Q: What does r2SCAN+rVV10 give for tetragonal TlLaF₄ (space group I4₁/amd, tetragonal)?
A: The formation energy is -3.59 eV/atom.

Q: What does r2SCAN give for Li2PtP (space group P63/mmc)?
A: The bulk modulus is 78 GPa.

Q: What does the learned potential PET-MAD (on structures that it relaxed and DFT didn't) give for hexagonal Zr₂Ta₂WC₅ (space group P6₃/mmc, hexagonal) (ion: Cu, by: interstitial)?
A: The migration barrier for interstitial Cu, by a learned potential is 2.07 eV.

Task: estimate the r2SCAN result for half-Heusler TiNiSn.
Answer: bulk modulus 137 GPa
In the lab, TiNiSn (F-43m) shows a bulk modulus of 124.9 GPa.

Task: estimate the r2SCAN result for monoclinic Cu₂NiSnS₄ (space group C2, monoclinic).
Answer: volume 19.1 Å³/atom

Task: estimate the HSE06 result for chalcopyrite CdSnP₂.
Answer: calculated band gap 1.20 eV
When it is measured, the band gap is 1.17 eV (chalcopyrite, direct, lowest interband transition A).

Q: What does r2SCAN give for cubic Sc₅Mg₃Ni₂Cd₂ (space group F4̄3m, cubic)?
A: The density is 4.32 g/cm³, the energy above competing phases is -8 meV/atom, the cohesive energy is 3.35 eV/atom and the states at Fermi level is 0.61 per eV per atom.

Q: What does r2SCAN give for Mn2CoGe2 (space group Pmma)?
A: The density is 7.29 g/cm³, the cohesive energy is 3.96 eV/atom and the states at Fermi level is 0.422 per eV per atom.

Task: estimate the r2SCAN result for monoclinic NaCr₄VS₈ (space group Cm, monoclinic).
Answer: formation energy -1.12 eV/atom

Task: estimate the r2SCAN+rVV10 result for orthorhombic Ba₂CuTcO₅ (space group Pmmm, orthorhombic).
Answer: volume 14.0 Å³/atom

Task: estimate the r2SCAN result for Fe3RhO6 (space group Pna21).
Answer: density 5.70 g/cm³, energy above competing phases 24 meV/atom and cohesive energy 5.11 eV/atom

Q: What does PBE give for NaCa2IO6 (space group P21/c)?
A: The formation energy is -1.78 eV/atom.

Task: estimate the PBE result for LaBC3 (space group Pbam).
Answer: formation energy -0.26 eV/atom

Q: What does r2SCAN+U give for Fe4O5 (space group P1)?
A: The largest atomic moment is 3.76 μB, the magnetisation is 0.00 T, the size of the spin polarisation at Fermi level is 67 % and the lead of parallel spins over the best other order is -93 meV per magnetic atom.

Task: estimate the r2SCAN result for tetragonal NiBeGa₂ (space group P4mm, tetragonal).
Answer: formation energy -0.03 eV/atom

Q: What does r2SCAN give for monoclinic MgNbO₃F (space group Pc, monoclinic)?
A: The formation energy is -3.13 eV/atom.